Simulation summary

molybdenum disulfide, nanosheet / HSE06 / conduction band minimum below the vacuum level: 3.98 eV
GeSb2Se2Te2 [R3m], sheet, 1 layer / WC (remark: doubtful) / conduction band minimum below the vacuum level: 5.44 eV
SnGeN₂ [Ima2], (0 1 0) facet, 7.8 Å thick / LDA / conduction band minimum below the vacuum level: 3.80 eV
PbCdTe₂ [R-3m], (11-20) facet, 8.8 Å thick / PBEsol / conduction band minimum below the vacuum level: 4.25 eV
wurtzite zinc sulfide, (10-10) facet, 6.6 Å thick / PBE+D3(BJ) / conduction band minimum below the vacuum level: 3.52 eV [observed: ZnS (phase not stated): electron affinity = 3.9 eV (300 K)]
InGa₂AlSb₄ [P3m1], (11-20) facet, 8.8 Å thick / PBEsol / conduction band minimum below the vacuum level: 3.95 eV
B2 rubidium iodide, (1 1 0) facet, 18.5 Å thick / PBEsol / conduction band minimum below the vacuum level: 1.77 eV [observed: RbI (Fm-3m): electron affinity = 1.1 eV]
CrI2Cl, sheet / revPBE / conduction band minimum below the vacuum level: 4.55 eV
zinc-blende SiGe [F-43m], (110) surface, 11.9 Å film, hydrogen-capped / PBE / conduction band minimum below the vacuum level: 3.49 eV
BiSbSe3 [R3m], sheet, 2 layers / LDA / conduction band minimum below the vacuum level: 5.21 eV
B2 KCl [Pm-3m], (110) surface, 13.6 Å film / PBE+D4 / conduction band minimum below the vacuum level: 1.18 eV [observed: KCl (Fm-3m): electron affinity = 0.38 eV (single crystal, additively coloured crystal with K colloids, 300-450 C, assuming metal work function 2.2 eV, electronic conductivity temperature dependence)]
Ga₂SeS [P-3m1], nanosheet, 1-layer-thick film / PBE+D3(BJ) (remark: doubtful) / conduction band minimum below the vacuum level: 3.91 eV
SiSn [Cm], (0 1 0) facet, H-terminated 4.2 Å slab / r2SCAN / conduction band minimum below the vacuum level: 3.05 eV
MoSeTe [Pmn2₁], nanosheet, 2-layer / r²SCAN+D3(BJ) (remark: doubtful) / conduction band minimum below the vacuum level: 4.96 eV
ZnSnSb2 [I-42d], (110) surface, 4.4 Å film / revPBE+D3(BJ) / conduction band minimum below the vacuum level: 4.14 eV
GaN, (10-10) film, about 14 Å thick, with Al for the outermost Ga / PBEsol / conduction band minimum below the vacuum level: 3.76 eV
MgHgSeTe [P3m1], (11-20) facet, 8.9 Å thick / revTPSS / conduction band minimum below the vacuum level: 4.28 eV
yttrium niobate [P2/c], (0 0 1) facet, 10.5 Å thick / PBE / conduction band minimum below the vacuum level: 3.83 eV
WMoSeTe₃ [Pm], nanosheet, 2-layer / r²SCAN+rVV10 (remark: doubtful) / conduction band minimum below the vacuum level: 4.24 eV
wurtzite magnesium telluride [P6₃mc], (11-20) facet, 20.5 Å thick / r2SCAN / conduction band minimum below the vacuum level: 2.93 eV
tungsten disulfide [P6₃/mmc], nanosheet, 3-layer / PBE+D3(BJ) / conduction band minimum below the vacuum level: 3.97 eV [observed: WS2 (R3m): electron affinity = 3.62 eV (film, 1 layer, inverse photoemission with UPS)]
silicon disulfide [P2₁/c], nanosheet, 2-layer / SCAN / conduction band minimum below the vacuum level: 3.19 eV
Hg₃Se₂Te [Imm2], (0 1 0) facet, 13.6 Å thick / PBE / conduction band minimum below the vacuum level: 4.96 eV
BiAlS₃ [P3m1], nanosheet, 1-layer-thick film / HSEsol (remark: doubtful) / conduction band minimum below the vacuum level: 3.40 eV
2H-silicon, (0001) facet, H-terminated 9.5 Å slab / WC / conduction band minimum below the vacuum level: 3.80 eV
wurtzite boron phosphide, (10-10) facet, 5.5 Å thick / TPSS / conduction band minimum below the vacuum level: 4.45 eV
MgCdI₄, neutral Mg_{Cd} in a sheet, cell size N_atoms = 36 / r2SCAN / conduction band minimum below the vacuum level: 3.67 eV
AlBN₂, thin (11-20)-oriented layer, parent-cubic {110} orientation, thickness of about 7 Å, with replacement of the outermost aluminum by arsenic / PBEsol / conduction band minimum below the vacuum level: 3.60 eV
Cd3Se2Te [P3m1], (11-20) surface, 9.0 Å film / LDA / conduction band minimum below the vacuum level: 4.49 eV
zinc-blende CdSe [F-43m], (110) surface, 4.3 Å film / BLYP+D3(BJ) / conduction band minimum below the vacuum level: 3.46 eV [observed: CdSe (hexagonal, P63mc): electron affinity = 4.95 eV]
Si₂GeN₄ [P2₁/m], (0 1 0) facet, 4.4 Å thick / PBEsol / conduction band minimum below the vacuum level: 5.24 eV
alpha-GeSe [Pnma], sheet, 1 layer / r2SCAN / conduction band minimum below the vacuum level: 3.31 eV [observed: GeSe (Pnma): electron affinity = 4.27 eV (ionisation energy less the band gap)]